{"compound": "AlInN4Sc2", "space_group": "Cm", "method": "DFT-LDA", "remark": "doubtful: it includes the strain energy of another functional's geometry", "heat of formation [eV per atom]": -1.5}
{"compound": "TaNbP2", "space_group": "Pc", "method": "GGA-PBE", "V/N [Å^3/atom]": 16}
{"compound": "B3H3K", "space_group": "Fm-3m", "system": "potassium-site cesium, 1 in 8", "method": "GGA-PBEsol", "unit cell dimension a [Å]": 8.815, "mean distance between the dopant and its 24 nearest neighbours [Å]": 3.279, "relative change in mean atomic volume [%]": 3.909}
{"compound": "Mg2S6SeTeZn6", "space_group": "Cm", "method": "GGA-PBEsol", "hole effective mass m_h* harmonically averaged over directions [m0]": 0.450, "mixing enthalpy with respect to Cm Zn8S6SeTe and Cm Mg8S6SeTe [meV per atom]": 38.16}
{"compound": "Mo4S3Se3Te2", "space_group": "P3m1", "system": "neutral selenium on the sulfur site (site 1 of 3), 36-atom cell", "method": "HSE06@PBE", "theoretical largest E_g near the Fermi energy [eV]": 0.642, "theoretical gap between the highest occupied and lowest unoccupied levels [eV]": 0.642}
{"compound": "hexagonal Rb3Sb", "space_group": "P63/mmc", "method": "revPBE+D3(BJ)", "remark": "doubtful: it includes the strain energy of another functional's geometry", "heat of formation [eV per atom]": -0.3}
{"compound": "GaSbZr2", "space_group": "Amm2", "system": "(010) facet, 5.8 Å film", "method": "GGA-PBEsol", "electronic density of states near the Fermi level (within about 0.2 eV) [states/eV per atom]": 0.963}
{"compound": "Ga2InO6Sc", "space_group": "P-3m1", "system": "(10-10) facet, 11.5 Å film", "method": "GGA-PBEsol", "γ_surf [J m-2]": 1.0}
{"compound": "CdZnS2", "space_group": "R3m", "system": "(11-20) surface, 5.9 Å film", "method": "GGA-PBEsol", "VBM depth below vacuum [eV]": 5.9}
{"compound": "ordered W0.5Mo0.5Se2", "space_group": "P-3m1", "method": "DFT-LDA", "theoretical largest E_g near the Fermi energy [eV]": 0.746, "theoretical gap between the highest occupied and lowest unoccupied levels [eV]": 0.746, "measured": "W0.5Mo0.5Se2 (monolayer, P63/mmc): optical gap = 1.63 eV (monolayer, 12 K, photoluminescence)"}
{"compound": "Au2Ga2In", "space_group": "P63/mmc", "system": "neutral indium monovacancy, 30-atom cell, from the pure elements", "method": "PET-MAD-S 1.6 (machine-learned potential)", "E_f [eV]": 1.4}
{"compound": "CoCu3", "space_group": "R-3m", "system": "(11-20) surface, 6.2 Å film", "method": "GGA-PBEsol", "electronic density of states near the Fermi level (within about 0.2 eV) [states/eV per atom]": 0.703, "spin polarization around the Fermi energy [%]": -53.74, "maximum local spin moment [Bohr magnetons]": 1.778}